NiV2 intermetallic (Fm-3m, no. 225) by r2SCAN => near-Fermi-level density of states (DOS, window half-width ≈ 0.2 eV) 1.688 states/eV per atom, mean carrier speed at the Fermi energy 2.502 10⁵ m/s
CaF2-type CoSi2, [111] axis strained uniaxially by -3% by WC (remark: doubtful) => total energy per atom referenced to zero strain 9.382 meV per atom
calcium gallium arsenide Ca5Ga2As6 (Pbam, no. 55) by r2SCAN => V/N 24.0 Å³/atom; vs lab value: volume 23.90 Å³/atom (diffraction)
chromium palladium germanide CrPdGe (Pnma, no. 62) by PBE => magnetic moment 0.00 μB per atom
iron nickel boride Fe3NiB2 (Cmcm, no. 63) by r2SCAN => longest Fe bond length in the first coordination shell 2.722 Å
Ge2Sb2Te5 (Cm, no. 8) by r2SCAN => V/N 31.8 Å³/atom
tetragonal ZrO2, +2% equibiaxial strain in (110) by r2SCAN => calculated band gap 4.62 eV; vs lab value: unstrained ZrO2 (tetragonal, P42/nmc): band gap 5.8 eV
HfVSe2Te2, 2D slab by PBE => magnetic moment 0.23 μB per atom
In2AlSbAs2 (P3m1, no. 156), -1.6% equibiaxial strain in (0001) by PET-OMat-S+D3(BJ) (machine-learned potential) => lowest optical phonon frequency at Γ (imaginary shown as negative) 16.05 cm⁻¹
TaCuAl (Amm2), at 6 GPa by r2SCAN => near-Fermi-level density of states (DOS, window half-width ≈ 0.4 eV) 0.510 states/eV per atom
ScNbCS (R3m, no. 160) by PET-OMAD-S (machine-learned potential) (remark: without LO-TO splitting) => top zone-centre optical mode 556 cm⁻¹
wurtzite ZnTe (P63mc) by RPBE => V/N 30.5 Å³/atom; vs lab value: volume 27.59 Å³/atom (diffraction)